Computed values

beta-Ni2As2O7 by r²SCAN => density 4.97 g/cm3, cohesion energy 4.45 eV per atom
Ca2Mg17 [R-3m] by r²SCAN => calculated VBM–CBM gap 0.00 eV
orthorhombic LuSBr [Cmcm] by r2SCANh => calculated VBM–CBM gap 4.01 eV
orthorhombic K2PtP2 [Cmcm], gap: HSE06, wavelength: 589, thickness: 500 by r2SCAN+rVV10 => calculated Kane energy at the minimum direct band gap 0.00 eV
tetragonal Er2RhPt [P4/mmm] by r²SCAN => mean atomic volume 19.7 Å3/atom
Ba3Tb2O5Cl2 [I4/mmm] by HSE06 (remark: 4f levels left out) => calculated minimum vertical gap between the valence and conduction bands 4.94 eV
ZrPdSn [P63mc] by r²SCAN => formation enthalpy -0.78 eV per atom
tetragonal AgTaO3 [I4/mcm] by r²SCAN => mean atomic volume 12.2 Å3/atom [observed: AgTaO3 (R3c): volume 12.10 Å³/atom (diffraction)]
trigonal CaMg3Se4 [P3m1] by DD-r2SCANH with spin-orbit coupling => calculated VBM–CBM gap 2.48 eV
monoclinic BaVO3 [P21/m] by r2SCAN+U => mean atomic volume 15.4 Å3/atom
monoclinic NiVO(AsO4) [C2/c] by r2SCAN+U => density 4.70 g/cm3, formation energy with respect to competing phases 46 meV atom⁻¹
cubic Au2TiAl [Fm-3m] by r²SCAN => density 11.81 g/cm3, cohesion energy 4.24 eV per atom, DOS at E_F 0.45 per eV per atom
orthorhombic Cd3MnTe4 [Pmn21] by HSE06 => net magnetization 0.00 Bohr magnetons per atom
orthorhombic Ca4Ni5Si10 [Immm] by r²SCAN => mean atomic volume 16.0 Å3/atom
TlPbVO4 [Ama2] by r²SCAN => bulk modulus B_0 33 GPa
monoclinic RbFeTe2 [C2/c] by r2SCAN linear response, mean field => mean-field Néel temperature T_N from linear-response theory 1481 K